Computed values

1. W4S5Se3 [Pm], Pm order with 25% unlike pairs: GFN1-xTB (tight binding) average volume per atom 17.7 Å3/atom
2. silica [I4₁/amd, No. 141]: PET-MAD-S 1.6+D3(BJ) (machine-learned potential) average volume per atom 8.4 Å3/atom [observed: SiO2 (P3221): volume 12.56 Å³/atom (298 K, diffraction)]
3. Al₂GaP₃ [Cc, No. 9]: PET-OMat-S (machine-learned potential) average volume per atom 20.9 Å3/atom
4. Ge₄Se₅Sn [I4/mmm, No. 139]: GGA-PBE average volume per atom 23.9 Å3/atom
5. NiAs-type palladium antimonide, +1.5% isotropic strain within the (101̄0) plane: GGA-PBE average volume per atom 21.3 Å3/atom [observed: unstrained PdSb (P63/mmc): volume 20.10 Å³/atom (diffraction)]
6. PtNi2 [I4/mmm]: MEAM (force field) (remark: doubtful: it relaxed to a cell whose proportions differ from the given one's by over 8%) average volume per atom 12.5 Å3/atom
7. LaP₂Pd₂ [I4/mmm, No. 139], +1.2% isotropic strain within the (001) plane: r²SCAN average volume per atom 17.8 Å3/atom
8. Ba₃O₉Ti₂Zr [Amm2, No. 38], -1% isotropic strain within the (001) plane: PET-OMAD-S (machine-learned potential) average volume per atom 13.1 Å3/atom
9. GeN₂OSi [P2₁, No. 4], +1% [010] uniaxial strain: GGA-PBEsol average volume per atom 13.1 Å3/atom
10. GaN₂Sc [R3̄m, No. 166], -1.5% [112̄0] uniaxial strain: GGA-PBEsol average volume per atom 10.2 Å3/atom
11. Al₄Mg₃ [C2/m, No. 12], +2% isotropic strain within the (001) plane: LDA average volume per atom 18.5 Å3/atom
12. As₂Mg₄O₉ [P3̄c1, No. 165], -2.4% isotropic strain within the (0001) plane: PET-OMAD-S (machine-learned potential) average volume per atom 9.6 Å3/atom
13. Ge₂LaNi₂ [I4/mmm, No. 139]: GGA-PBEsol average volume per atom 16.9 Å3/atom
14. thorium diselenide [Pnma, No. 62]: GGA-PBEsol average volume per atom 24.7 Å3/atom [observed: volume 25.41 Å³/atom (diffraction)]
15. blue gold (AuIn₂): MS2 average volume per atom 22.9 Å3/atom [observed: volume 22.91 Å³/atom (diffraction)]
16. germanium: LDA average volume per atom 21.9 Å3/atom [observed: volume 22.63 Å³/atom (298 K, diffraction)]
17. AsCCsY₂ [P4mm, No. 99], +1% isotropic strain within the (001) plane: GGA-PBE average volume per atom 35.6 Å3/atom
18. Al₃BIn₂N₆ [Cm, No. 8]: LDA average volume per atom 10.9 Å3/atom
19. Pb2LaTaO6 [Pmm2]: rev-vdW-DF2 average volume per atom 17.3 Å3/atom
20. 2H β-gallium selenide: PBE+D3 average volume per atom 25.1 Å3/atom [observed: volume 24.13 Å³/atom (diffraction)]
21. GeO₈SiZr₂ [Pmm2, No. 25], at a pressure of 1 GPa: PBE+D3(BJ) average volume per atom 10.5 Å3/atom
22. Sc2O3 [P-3m1]: GGA-PBE average volume per atom 11.2 Å3/atom [observed: Sc2O3 (Ia-3): volume 11.96 Å³/atom (diffraction)]
23. BaTiO3 [I4/m], +2% biaxial strain in the (001) plane: r²SCAN average volume per atom 15.7 Å3/atom [observed: unstrained BaTiO3 (R3m): volume 12.84 Å³/atom (diffraction)]
24. IrCo2NiGe4 [P4/mmm]: GGA-PBEsol average volume per atom 12.6 Å3/atom